DFT results

B1 YTe was studied in PET-OMat-S (machine-learned potential), where its B0 equals 60 GPa. As measured, YTe (Fm-3m) has a bulk modulus of 67 GPa (powder, high-pressure energy-dispersive XRD).
SeOH₂ [Pca2₁] (under 6 GPa pressure) was studied in rev-vdW-DF2, where its average volume per atom equals 9.9 Å³/atom.
Bi₂InSbTe₆ [Pm] was studied in r2SCAN+rVV10, where its lattice constant a equals 7.461 Å, its b-axis lattice constant equals 4.330 Å, its lattice parameter c equals 10.65 Å, its crystal density equals 7.034 g/cc, its average nearest-neighbour interatomic distance equals 3.013 Å and its ∠(a, c) of the conventional cell equals 102.9 °.
Within PET-OMat-S+D3(BJ) (machine-learned potential), Cu₂MoO₄ [C2/c] is found to have an average volume per atom of 13.9 Å³/atom.